First-principles data

With PBEsol, we obtain for SnGe$_2$Se$_2$Te [P3m1] a calculated E$_g$^dir of 0.410 eV.
As measured, bulk Bi2Te3 (R-3m) has a smallest direct gap of 0.18 eV. With HSE06, we obtain for a sheet of rhombohedral Bi2Te3 [R-3m] (2 layers) a calculated E$_g$^dir of 1.008 eV.
Calculations on SiS2 [P21/c] with HSE06@PBE yield a calculated E$_g$^dir of 4.130 eV.
Measurements on bulk TiO2 (anatase, I41/amd) find a smallest direct gap of 3.98 eV (experiment quoted from earlier work). With WC, we obtain for the (001) surface of TiO2 [Pnma] (9.0 Å film) a calculated E$_g$^dir of 2.786 eV.
Calculations on BaSrF$_4$ [Pmn2$_1$] with PBE yield a calculated E$_g$^dir of 6.798 eV.
Experimentally, bulk Al2O3 (α, R-3c) has a band gap of 8.8 eV (direct). Calculations on the (110) surface of θ-Al2O3 [C2/m] (11.3 Å film) with HSE06@PBE yield a calculated E$_g$^dir of 4.458 eV.
Calculations on MgSn5O6 [Pmm2] with rVV10 yield a calculated E$_g$^dir of 1.672 eV.
With HSE06@PBE, we obtain for a sheet of Sb2Te3 [Pnma] (1 layer) a calculated E$_g$^dir of 1.209 eV.
Experimentally, bulk AgInTe2 (I-42d) has a smallest direct gap of 1.12 eV (300 K, absorption). Calculations on the (110) chalcopyrite AgInTe$_2$ surface (9.1-Å-thick slab) with HSE06@PBE yield a calculated E$_g$^dir of 1.773 eV.
Calculations on the (100) CdHgZnTe$_3$ surface [Imm2] (9.0-Å-thick slab) with PBEsol yield a calculated E$_g$^dir of 1.082 eV.
Calculations on the (11$\bar{2}$0) Mg$_2$AsI surface [R3m] (8.8-Å-thick slab) with HSE06@PBE yield a calculated E$_g$^dir of 2.191 eV.
In the lab, bulk Ag2O (Pn-3m) shows a band gap of 1.46 eV. Calculations on the (111) cubic Ag$_2$O surface [Pn$\bar{3}$m] (10.9-Å-thick slab) with HSE06 yield a calculated E$_g$^dir of 1.450 eV.